First-principles data

formula; space group; case; method; remark; result; lab value
B2 AlRu; Pm-3m; -2% uniaxial strain along [111]; DFT-LDA; -; volume per atom 12.8 Å^3/atom; unstrained AlRu (Pm-3m): volume = 13.39 Å³/atom (diffraction)
CdI2-type MgBr2; -; -; GW (G₀W₀@PBE); -; calculated direct gap Eg,dir 6.399 eV; band gap = 8.2 eV
Sc2InB2N5; Immm; -; PET-MAD-S 1.6 (machine-learned potential); -; enthalpy of formation -0.16 eV atom⁻¹; -
Zn2InAlO5; P63/mmc; +2% biaxial strain in the (0001) plane; r2SCAN meta-GGA; -; out-of-plane strain normal to (0001) -1.647 %; -
SnTiSr2O6; I4/m; -2.4% isotropic strain within the (001) plane; MACE-MPA-0 (machine-learned potential); -; volume per atom 12.5 Å^3/atom; -
Sn2GeCdO4; -; 2D sheet; DFT (PBEsol); doubtful; ionization energy 4.51 eV; -
AlTi; P4/nmm; ε_[100] = -0.5%, uniaxial; DFT-LDA; -; "average DOS within approximately ±0.2 eV of the Fermi level 0.956 states/eV per atom; mean Fermi speed 2.490 10⁵ m/s"; -
Ta2AuLiO6; R3; -; DFT (PBE); -; electron effective mass 0.76 mₑ; -
vacancy-ordered double perovskite SnCs2Cl6; -; +2% isotropic strain within the (001) plane; DFT (PBE); -; "frequency of the lowest Γ-point optical mode (negative values denote imaginary frequencies) 29.65 cm-1; mean electronic dielectric constant ε∞ 2.660; directionally averaged long-wavelength refractive index 1.631"; unstrained SnCs2Cl6 (Fm-3m): refractive index = 1.647 (at 589 nm)
TiZrC2; Pmmn; -; DFT (PBE); -; enthalpy of formation -0.70 eV atom⁻¹; -
Zr4W3N7; C2/m; on the lattice of Zr4Nb3N7; DFT (PBEsol); -; average DOS within approximately ±0.4 eV of the Fermi level 0.272 states/eV per atom; -
NbZrN2; P-6m2; -; MACE-MPA-0 (machine-learned potential); -; enthalpy of formation -1.41 eV atom⁻¹; -
Hg2SSe; P3m1; -; DFT (PBE); without LO-TO splitting; maximum zone-center phonon frequency (no LO-TO splitting) 225 cm-1; -
rock-salt TiN; Fm-3m; -; DFT-LDA; -; volume per atom 9.1 Å^3/atom; volume = 9.51 Å³/atom (diffraction)
Al3GaAsSb3; Cm; -2% isotropic strain within the (100) plane; DFT (PBEsol); -; calculated band gap Eg 0.51 eV; -
Mg2GeSnO6; R3; -; SevenNet-0+D3(BJ) (machine-learned potential); -; enthalpy of formation -2.24 eV atom⁻¹; -